DFT results

orthorhombic In2BSb3 (#44), +1.2% uniaxial strain along [001]; r2SCAN meta-GGA; unit cell dimension a 4.246 Å; b-axis lattice constant 12.89 Å; c lattice constant 6.317 Å; density 5.819 g/cm³; average nearest-neighbor distance 2.489 Å; d_min(B–first shell) 2.291 Å
orthorhombic calcium tin hafnium oxide CaSnHf2O6 (#38); SevenNet-l3i5 (machine-learned potential); Hill shear modulus 51.54 GPa; Hill-averaged Young's modulus 133.8 GPa; polycrystalline Poisson's ratio ν (Hill average) 0.298; polycrystalline longitudinal sound velocity 4.966 km s⁻¹; transverse wave speed cT in a polycrystalline solid 2.662 km s⁻¹; Debye temperature from elastic wave velocities 367.5 K
hexagonal zirconium cobalt boride ZrCo3B2 (#191); GGA-PBE; ΔHf -0.57 eV/atom
orthorhombic niobium nickel silicide NbNiSi4 (#22), at 8 GPa; GGA-PBE; longest Si–X distance (X = first-shell neighbor) 2.676 Å; volumetric strain -4.769 %
tetragonal Fe-Co-Ni compound Fe8Co7Ni (#123); GGA-PBE; average volume per atom 11.5 A^3/atom
Zn6Te5Se (P31m); DFT-LDA; ΔHf -0.29 eV/atom
tetragonal strontium lead titanium oxide Sr2PbTiO6 (#99); GGA-PBEsol; unit cell dimension a 3.931 Å; density 6.226 g/cm³; average nearest-neighbor distance 2.095 Å; shortest distance between lead and a neighbouring atom 2.100 Å
trigonal ordered Si0.5Ge0.25Sn0.25 (#156), -1.6% uniaxial strain along [11-20]; GGA-PBE; average DOS within approximately ±0.2 eV of the Fermi level 0.058 states/eV per atom; E_strain 2.235 meV atom⁻¹; σ_uniaxial (tensile > 0) -1.756 GPa
Ga5PAs4 (I-4); PET-OMat-S (machine-learned potential); Hill shear modulus 40.21 GPa; Hill-averaged Young's modulus 99.45 GPa; elastic stiffness c11 108.6 GPa; elastic stiffness c12 35.92 GPa; elastic stiffness c13 44.31 GPa; elastic stiffness c33 100.3 GPa
Sc2InAlN4 (C2/m), +2.4% uniaxial strain along [100]; GGA-PBE (remark: doubtful: the k-points may have missed a band edge, or a crossing of bands); hole conductivity effective mass (directional harmonic mean) 0.635 m₀
HfZrN2 (P-6m2), +3.6% uniaxial strain along [0001]; vdW-DF-C09 (remark: doubtful); mean Fermi speed 5.641 10⁵ m/s
cubic Ni-Be compound NiBe3 (#221); GGA-PBEsol; density 4.279 g/cm³; average nearest-neighbor distance 2.274 Å; unit cell dimension a 3.216 Å; avg. NN distance at the Be site (12 neighbors) 2.274 Å
Sn3N4 (I-43d); GGA-PBEsol; calculated minimum direct band gap 0.295 eV; vs measured: Sn3N4 (γ, spinel, Fd-3m): band gap = 1.6 eV (direct, approximate)
tetragonal lanthanum lutetium aluminum oxide LaLuAl2O6 (#121), +1% biaxial strain in the (001) plane; mBJ (remark: doubtful); hole conductivity effective mass (directional harmonic mean) 1.481 m₀
trigonal cerium yttrium scandium oxide Ce2YScO6 (#156), at 2 GPa; CHGNet 0.3.0 (machine-learned potential); average volume per atom 13.8 A^3/atom
monoclinic lithium tantalum niobium oxide Li3TaNb2O9 (#8); MACE-MPA-0+D3(BJ) (machine-learned potential); average volume per atom 12.7 A^3/atom
tetragonal InH2F (#123), -1.5% biaxial strain in the (001) plane, other dimensions held; GGA-PBEsol; average nearest-neighbor distance 1.929 Å; d_min(In–first shell) 1.855 Å; longest In–X distance (X = first-shell neighbor) 1.855 Å
ZrTaF6 (Fm-3m); PET-OMat-S (machine-learned potential); frequency of the lowest Γ-point optical mode (negative values denote imaginary frequencies) 78.36 1/cm
L12 PdCu3 (#221), +2% biaxial strain in the (111) plane, other dimensions held; r2SCAN meta-GGA; average nearest-neighbor distance 2.615 Å; d_min(Cu–first shell) 2.615 Å; longest Cu–X distance (X = first-shell neighbor) 2.649 Å
InFe3O6 (R3), -2% biaxial strain in the (0001) plane; GGA-PBEsol (remark: doubtful); E_strain 9.444 meV atom⁻¹
trigonal Ca-Mg-Bi compound CaMg2Bi2 (#164); RPBE; average volume per atom 32.1 A^3/atom; vs measured: volume = 29.57 Å³/atom (173 K, diffraction)
rhombohedral lead zirconium titanium oxide Pb2ZrTiO6 (#160), -2% uniaxial strain along [0001]; GGA-PBEsol; calculated band gap 2.54 eV
tetragonal tantalum zirconium nitride TaZr2N3 (#139), +3% uniaxial strain along [100]; r2SCAN meta-GGA; c lattice constant 13.53 Å; density 9.599 g/cm³; average nearest-neighbor distance 2.227 Å; d_min(Ta–first shell) 2.237 Å; longest Ta–X distance (X = first-shell neighbor) 2.278 Å; ⟨ε⊥⟩ -0.956 %
rhombohedral rubidium lutetium sulfide RbLuS2 (#166); GGA-PBE; ε(0) 12.4
orthorhombic barium zirconium titanium oxide Ba2ZrTiO6 (#25); HSE06 hybrid DFT; calculated minimum direct band gap 4.282 eV
rhombohedral Ru-Al compound RuAl5 (#167); PET-OMat-S (machine-learned potential); ΔHf -0.28 eV/atom
orthorhombic Mn-Fe-Co compound MnFe4Co3 (#35); MEAM (force field); incompressibility 191 GPa
LaMg2Ge2 (P-3m1); GGA-PBEsol; average volume per atom 24.5 A^3/atom
orthorhombic magnesium cadmium zinc oxide MgCdZn2O4 (#46); PBEsol+D3; effective mass of electrons 0.19 m₀
tetragonal ordered Ge0.5Si0.5O2 (#109); GGA-PBEsol; unit cell dimension a 6.096 Å; c lattice constant 5.576 Å; density 5.280 g/cm³; average nearest-neighbor distance 1.791 Å
hexagonal Ag-Cu-Al compound AgCuAl2 (#187), -1.5% biaxial strain in the (0001) plane, other dimensions held; PET-MAD-S 1.6 (machine-learned potential) (remark: without LO-TO splitting); highest optical phonon frequency at Γ 300 1/cm
tetragonal barium titanium tin oxide Ba3Ti2SnO9 (#123), at 8 GPa; MACE-MPA-0 (machine-learned potential); average volume per atom 13.0 A^3/atom